Compound; Symmetry; Case; Functional; Remark; Result; measured
SnGe₃SSe₃; Pm; uniaxial strain ε = +1.2% along [010]; rev-vdW-DF2; -; "maximum distance from Ge to its first-shell neighbors 2.632 Å; strain averaged over the two transverse directions -0.498 %"; -
Ca₂MgF₆; Immm; -; PBE0@PBE; -; calculated minimum direct band gap 9.905 eV; -
SrCaSnZrO₆; F4̄3m; -; DFT (PBE); doubtful: it includes the strain energy of another functional's geometry; formation energy -2.62 eV/atom; -
TaSi₂; I4/mmm; -; DFT (PBE); -; "mass per unit volume 8.891 g/cm3; mean NN distance 2.688 Å; cell parameter a 3.284 Å; unit-cell parameter c 8.214 Å; mean bond length between the Ta site and its 10 nearest neighbours 2.707 Å"; TaSi2 (C40, P6222): density 9.1 g/cm³
W₈CoPdSi₂; P422; -; DFT (PBEsol); -; formation energy -0.04 eV/atom; -
BaSrTi₂O₆; Fm3̄m; -; DFT (PBE); -; "Voigt-Reuss-Hill Poisson ratio ν_VRH 0.233; polycrystalline longitudinal sound velocity 7.534 km s⁻¹; polycrystalline transverse sound velocity 4.444 km s⁻¹; elastic Debye temperature θ_D 628.4 K"; -
zinc-blende GaSb; F4̄3m; -; mBJ; -; calculated minimum direct band gap 0.523 eV; band gap 0.8 eV (80 K, optical absorption edge)
Cd₂SnSe₂Te; P3m1; P = 6 GPa; DFT (PBE); -; average DOS within approximately ±0.2 eV of the Fermi level 0.142 states/eV per atom; -
WTaAl10; P312; -; EAM (force field); -; lowest q = 0 optical phonon frequency ν_opt (minus sign if imaginary) 36.03 cm^-1; -
Na₆O₂BrI; P4/mmm; -; DFT (PBE); -; "C13 16.58 GPa; C33 57.32 GPa; C44 20.89 GPa"; -
AlTaO4; I41md; +3% biaxial strain in the (001) plane, other dimensions held; DFT (PBE); -; "mean NN distance 1.938 Å; smallest first-neighbour distance of oxygen 1.931 Å; maximum distance from O to its first-shell neighbors 2.066 Å"; -
YSi; Fm-3m; -; DFT (PBE); -; "average DOS within approximately ±0.2 eV of the Fermi level 0.892 states/eV per atom; average Fermi velocity 5.367 10⁵ m/s; E − E(Cmcm) 387.4 meV atom⁻¹"; -
HfSSe; P3m1; under +1.5% shear between [11̄00] and [112̄0]; PET-MAD-S 1.6+D3(BJ) (machine-learned potential); -; "ΔE vs. the undeformed cell 0.871 meV atom⁻¹; τ 0.779 GPa"; -
AlB₅N₆; P31m; -; PET-MAD-S 1.6 (machine-learned potential); -; formation energy -1.25 eV/atom; -
t-Se; -; P = 1 GPa; DFT (PBE); -; ΔH relative to C2/m -128.9 meV atom⁻¹; -
Ti₈N₅; P4̄m2; biaxially strained by +0.75% in the (100) plane; DFT (PBEsol); -; atomic volume 11.4 Å^3/atom; -
CoNi₆Cu; P4/mmm; uniaxial strain ε = +1.6% along [001]; DFT (PBEsol); -; "cell parameter a 3.455 Å; unit-cell parameter c 7.059 Å; mass per unit volume 9.356 g/cm3; mean NN distance 2.443 Å; smallest first-neighbour distance of copper 2.443 Å; maximum distance from Cu to its first-shell neighbors 2.491 Å"; -
ZrSi₅C₆; P3m1; -; SCAN; -; calculated band gap E_g 0.94 eV; -
AgAlO₂; Pna2₁; biaxially strained by +2.4% in the (010) plane; WC; -; atomic volume 12.9 Å^3/atom; unstrained AgAlO2 (Pna21): volume 12.73 Å³/atom (diffraction)
Sc2O3; R-3c; -; HSEsol; -; calculated band gap E_g 6.00 eV; Sc2O3 (Ia-3): band gap 6.0 eV (approximate)
RuPtNi6Si8; Pm; -; DFT (PBEsol); -; atomic volume 12.5 Å^3/atom; -
GeO2; C2/c; +1% biaxial strain in the (001) plane; HSE06@PBE; -; calculated minimum direct band gap 5.496 eV; unstrained GeO2 (rutile, P42/mnm): optical gap 5.35 eV (direct-allowed transition)
PbHfO₂S; P4/mmm; P = 5 GPa; DFT (PBE); -; CBM effective mass 0.18 m₀; -
ordered Si₀.₅Ge₀.₅; P3m1; +2% strain along the [0001] axis, no transverse cell relaxation; DFT (PBE); -; calculated band gap E_g 0.45 eV; Si0.5Ge0.5 (alloy, amorphous): optical gap 1.45 eV (film, hydrogenated a-Si,Ge:H, about 50 at.% Ge, glow discharge, Tauc plot)
HfVSe4; -; sheet, on the lattice of HfVS4; DFT (PBEsol); -; "average DOS within approximately ±0.2 eV of the Fermi level 0.512 states/eV per atom; electron spin polarization in an energy window around E_F 42.43 %; largest on-site spin moment 0.910 μB"; -
ZrCo₆Ge₃Si₃; P6̄m2; -; DFT (PBEsol); -; atomic volume 12.3 Å^3/atom; -
beta-Li₃PO₄; Pmn2₁; -; DFT (PBEsol); -; calculated band gap E_g 5.80 eV; Li3PO4 (Pnma): optical gap 8.16 eV (single crystal, 293 K, optical absorption edge at K = 100 cm-1)
Hf₃N₂O₃; Cmcm; -; rSCAN; doubtful: the result may have an error that comes from the set-up or the analysis; CBM effective mass 1.29 m₀; -
trigonal Te; P3121; -2.4% biaxial strain in the (0001) plane; PBE+D4; -; lowest q = 0 optical phonon frequency ν_opt (minus sign if imaginary) 79.96 cm^-1; -
In₂GaBAs₄; I4̄; biaxially strained by -2% in the (100) plane; DFT (PBEsol); -; atomic volume 21.9 Å^3/atom; -
Ti₃V₂C₂N₃; R3m; under +5.4% shear between [0001] and [11̄00]; PW91; -; calculated band gap E_g 0.00 eV; -
TiVS4; P-3m1; -1.6% biaxial strain in the (0001) plane; PBE+D3(BJ); -; strain perpendicular to the (0001) plane 1.129 %; -